{"formula": "orthorhombic Ga3NPSb(1 0 0)", "sg": "Imm2", "case": "film thickness 3.7 Å", "xc": "LDA", "theoretical band gap [eV]": 0.00}
{"formula": "tetragonal Ti3CN2(1 0 0)", "sg": "P4/nmm", "case": "film thickness 6.0 Å", "xc": "HSE12s", "theoretical band gap [eV]": 0.00}
{"formula": "Mo8Ru", "sg": "I4/mmm", "xc": "PBEsol", "theoretical band gap [eV]": 0.00}
{"formula": "monoclinic Cs2In2As2O", "sg": "C2/m", "xc": "MS-PBEl", "theoretical band gap [eV]": 1.25}
{"formula": "cubic HfCrRuAl", "sg": "F-43m", "xc": "HSE06", "theoretical band gap [eV]": 0.64}
{"formula": "Tl2HSBr", "case": "(100) film, about 12 Å thick (on the ordered crystal's own axes), with In for the outermost Tl", "xc": "HSE06", "theoretical band gap [eV]": 2.31}
{"formula": "trigonal ScInAl2N4(11-20)", "sg": "P3m1", "case": "film thickness 5.0 Å", "xc": "LDA", "theoretical band gap [eV]": 0.97}
{"formula": "Hf2AsP", "sg": "P63/mmc", "case": "(11-20) surface, 3.7 Å film", "xc": "HSE06", "theoretical band gap [eV]": 0.00}
{"formula": "HfPt2Cu", "sg": "I4/mmm", "case": "(100) surface, 5.9 Å film", "xc": "r2SCAN+SOC", "theoretical band gap [eV]": 0.00}
{"formula": "rhombohedral MgSc2Pd4Sn(11-20)", "sg": "R-3m", "case": "film thickness 11.4 Å", "xc": "HISS", "theoretical band gap [eV]": 0.00}
{"formula": "cubic Cs2NaCrF6(1 1 0)", "sg": "Fm-3m", "case": "film thickness 12.2 Å", "xc": "HSE06", "theoretical band gap [eV]": 5.12}
{"formula": "trigonal BeZnTe2(11-20)", "sg": "P3m1", "case": "film thickness 10.3 Å", "xc": "HSE06", "theoretical band gap [eV]": 2.69}
{"formula": "hexagonal Y2AuCuSi2(11-20)", "sg": "P-6m2", "case": "film thickness 4.2 Å", "xc": "HSE06", "theoretical band gap [eV]": 0.69}
{"formula": "orthorhombic Pt3PdCo2Si6", "sg": "Pmm2", "xc": "HISS", "theoretical band gap [eV]": 0.00}
{"formula": "hexagonal ScPtSn(11-20)", "sg": "P6_3mc", "case": "film thickness 9.0 Å", "xc": "HSE12", "theoretical band gap [eV]": 0.00}
{"formula": "cubic Co3AgAl4", "sg": "Im-3m", "xc": "PBEsol", "theoretical band gap [eV]": 0.00}
{"formula": "monoclinic In2Ga2S3Se", "sg": "Cm", "xc": "HSE06+D3", "theoretical band gap [eV]": 1.94}
{"formula": "Ir2CoNi", "case": "(100) film, ~7 Å thick, outermost Co replaced by Fe", "xc": "HSE06", "theoretical band gap [eV]": 0.00}
{"formula": "tetragonal Hf2TaIr", "sg": "P4/mmm", "xc": "r2SCAN", "theoretical band gap [eV]": 0.00}
{"formula": "monoclinic Ti2Se3(0 1 0)", "sg": "P2_1/m", "case": "film thickness 3.5 Å", "xc": "r2SCAN", "theoretical band gap [eV]": 0.00}
{"formula": "orthorhombic Ca2LaIr(1 0 0)", "sg": "Pnma", "case": "film thickness 11.3 Å", "xc": "HSE06", "theoretical band gap [eV]": 0.00}
{"formula": "cubic TiPdZn2", "sg": "F-43m", "xc": "HSE06", "theoretical band gap [eV]": 0.00}
{"formula": "WMoC", "sg": "Pca21", "xc": "BLYP", "theoretical band gap [eV]": 0.00}
{"formula": "Li2BrI", "sg": "Cm", "case": "(010) surface, 4.3 Å film", "xc": "HSE06", "theoretical band gap [eV]": 5.84}
{"formula": "monoclinic TlAu3O6", "sg": "C2/m", "case": "sheet, number of layers: 2", "xc": "HISS", "theoretical band gap [eV]": 3.76}
{"formula": "monoclinic InGa2P2Sb", "sg": "Cm", "xc": "r2SCAN", "theoretical band gap [eV]": 0.81}
{"formula": "La2PtCuGe4", "sg": "Amm2", "xc": "HSE06", "theoretical band gap [eV]": 0.00}
{"formula": "tetragonal In4GaNAs4", "sg": "I-4", "xc": "HSE06", "theoretical band gap [eV]": 0.37}
{"formula": "tetragonal YTOS (Y2Ti2O5S2)", "sg": "I4/mmm", "case": "(1 0 1)-oriented surface, film thickness 11.1 Å", "xc": "r2SCAN", "theoretical band gap [eV]": 1.28, "observed": "bulk Y2Ti2O5S2 (Ruddlesden-Popper type layered perovskite, tetragonal, I4/mmm): band gap = 1.9 eV (powder, UV-vis diffuse reflectance spectroscopy)"}
{"formula": "monoclinic WAlO4(1 1 0)", "sg": "C2/m", "case": "film thickness 9.7 Å", "xc": "HSE06", "theoretical band gap [eV]": 2.24}
{"formula": "cubic Mg3SiTe", "sg": "Pm-3m", "xc": "HSE06@PBE", "theoretical band gap [eV]": 0.96}
{"formula": "LiCe2O3H", "sg": "Immm", "case": "(100) surface, 6.9 Å film", "xc": "BEEF-vdW", "theoretical band gap [eV]": 0.00}